DFT results

formula & space group & case & theory & result & experimental value \\
\hline
YTaO4 (yttrium tantalate) & P-4m2, #115 & pressure: 6 GPa & MACE-MPA-0 (machine-learned potential) & volume 11.3 Å³ per atom & YTaO4 (P2/c) at ambient pressure: volume = 12.21 Å³/atom (diffraction) \\
scandium gallium antimonide ScGaSb2 & P3m1, #156 & - & PBEsol & hole mass (harmonic mean over directions) 0.224 m_e; elastic constant C11 59.56 GPa; elastic constant C12 29.91 GPa; elastic constant C13 37.04 GPa; elastic constant C33 85.16 GPa & - \\
WS2 & - & sheet & PBEsol & calculated smallest direct gap 1.944 eV & - \\
intermetallic Ag3Cu3Sn2 & Pm, #6 & under biaxial strain of +3% in the (001) plane & MACE-MPA-0 (machine-learned potential) & energy relative to the unstrained cell 9.751 meV/atom; mean in-plane stress, positive in tension 2.956 GPa & - \\
B1 lead(II) selenide & - & ε_biax = +2% in the (111) plane, all other strains zero & PBE & calculated band gap 0.44 eV & unstrained PbSe (cubic, Fm-3m): band gap = 0.27 eV (300 K) \\
CoAg3Cu2Sn6 & P-3m1 & - & r2SCAN+rVV10 & density of states within about 0.4 eV of the Fermi level 0.422 states/eV per atom & - \\
Sn2GeSiO8 & Cmm2, #35 & under biaxial strain of +2% in the (001) plane & WC & hole mass (harmonic mean over directions) 1.589 m_e & - \\
SrGa2In2 & Imm2 & -0.8% biaxial strain in the (010) plane & PBE & lattice constant a 4.557 Å; lattice constant b 4.931 Å; lattice constant c 11.54 Å; density 5.851 g/cm³; mean distance to the nearest neighbour 2.874 Å; shortest distance from In to its first shell of neighbours 2.676 Å & - \\
intermetallic ZrTi5 & P-6m2, #187 & +2% axial strain in the [11-20] direction & PBEsol & density of states within about 0.2 eV of the Fermi level 1.056 states/eV per atom; energy relative to the unstrained cell 2.557 meV/atom; uniaxial stress, positive in tension 2.006 GPa & - \\
24R-silicon carbide & - & under biaxial strain of -1% in the (0001) plane & GFN1-xTB (tight binding) & mean electron effective mass 0.58 electron masses & unstrained SiC (phase not stated): electron mass = 0.6 m_e (mean value) \\
SnBiSbS4 & R3m, #160 & - & rVV10 & lowest optical phonon at the zone centre (negative if imaginary) 28.35 cm⁻¹ & - \\
parascandolaite (potassium magnesium trifluoride) & - & - & MACE-MPA-0 (machine-learned potential) & volume 13.3 Å³ per atom & volume = 12.70 Å³/atom (diffraction) \\